compound	symmetry	system	theory	remark	result	measured
Zr2BeAl3	R-3m	(01-12) surface	r2SCAN meta-GGA	-	surface energy 2.02 J/m2	-
tetragonal BeO2Zn	I-42d	-	G₀W₀@r2SCAN (with r2SCAN's spin-orbit coupling added)	-	theoretical excess of the least direct gap over the band gap by G0W0 with spin-orbit coupling 0.00 eV	-
orthorhombic B3TaW2	Cmcm	(131)-oriented surface	r2SCAN meta-GGA	-	work function 4.58 eV	-
CaSb2O4	P42/mbc	-	r2SCAN meta-GGA	-	volume 18.7 Å³/atom	-
tetragonal WSi2	I4/mmm	dilute P solute	r2SCAN meta-GGA	-	heat of solution of P 0.06 eV; heat of solution of P at saturation 0.68 eV; change of volume by one atom of P -0.5 Å³; excess of the heat at saturation over that from the element 0.62 eV	-
triclinic CaO8Ti4	P-1	-	r2SCAN+U+rVV10	-	theoretical band gap 0.81 eV	-
tetragonal F4Li2Zn	P4_122	-	r2SCAN meta-GGA	-	bulk modulus 67 GPa	-
tetragonal CsTe2Tl	I4/mcm	-	HSE06 hybrid DFT	-	theoretical least direct gap 1.51 eV	-
PbMo3S6	P-6m2	-	r2SCAN+rVV10	-	density 5.81 g/cm³; energy above competing phases 47 meV/atom; cohesive energy 4.80 eV/atom; states at Fermi level 0.10 per eV per atom	-
rhombohedral Pt2RhSn4	R-3m	(0001)-oriented surface, slab: large	learned potential, on a structure that it relaxed and DFT didn't	-	adsorption energy of OH by a learned potential, on a structure that it relaxed and DFT didn't -0.03 eV; adsorption energy of OOH by a learned potential, on a structure that it relaxed and DFT didn't 3.58 eV; adsorption energy of OH less that of OOH by a learned potential, on a structure that it relaxed and DFT didn't -3.61 eV	-
CuAlI4	P-42c	-	r2SCAN+rVV10	-	volume 35.2 Å³/atom	-
rutile NbO2	-	(110)-oriented surface	r2SCAN meta-GGA	-	work function 3.85 eV	-
monoclinic CdN29Pm29S	C2/m	-	r2SCAN meta-GGA	-	density 7.86 g/cm³; energy above competing phases 29 meV/atom	-
Nb15WC16	Im-3m	dilute W solute	r2SCAN meta-GGA	-	heat of solution of the dopant 0.46 eV; heat of solution of the dopant at saturation 0.81 eV; change of volume by one atom of the dopant -2.0 Å³; binding energy of the dopant with a vacancy 0.19 eV	-
rhombohedral O25P6PbSi2Ti2	R-3	-	r2SCAN+U+rVV10	-	density 3.07 g/cm³; energy above competing phases 32 meV/atom	-
cubic antiperovskite Ca3GeO	Pm-3m	-	r2SCAN meta-GGA	-	theoretical least direct gap 0.24 eV	Ca3GeO (Imma): band gap = 0.8 eV (powder, diffuse reflectance)
orthorhombic LaPd3Si	Imma	-	r2SCAN meta-GGA	-	volume 19.6 Å³/atom	-
rhombohedral Mg3O6W	R3	-	r2SCAN, at 0 K, by one route	-	spontaneous polarisation 75.9 μC/cm²	-
orthorhombic AcSe4Y2	Cmcm	-	r2SCAN meta-GGA	-	volume 28.0 Å³/atom	-
ZrZnGa22As24	P1	-	r2SCAN meta-GGA	-	bulk modulus 71 GPa	-
tetragonal Mn2O12SnTi3	P-42_1m	-	r2SCAN meta-GGA	-	net magnetic moment 0.00 μB/atom	-
tetragonal Hf4LaN24Sc19	I4/mmm	-	r2SCAN meta-GGA	-	density 6.05 g/cm³; energy above competing phases 52 meV/atom; cohesive energy 6.72 eV/atom; states at Fermi level 0.12 per eV per atom	-
rhombohedral AsN30Pm31	R-3	-	r2SCAN meta-GGA	4f levels left out	theoretical band gap 0.09 eV	-
KNb13O33	Pmmm	-	r2SCAN meta-GGA	-	bulk modulus 74 GPa	-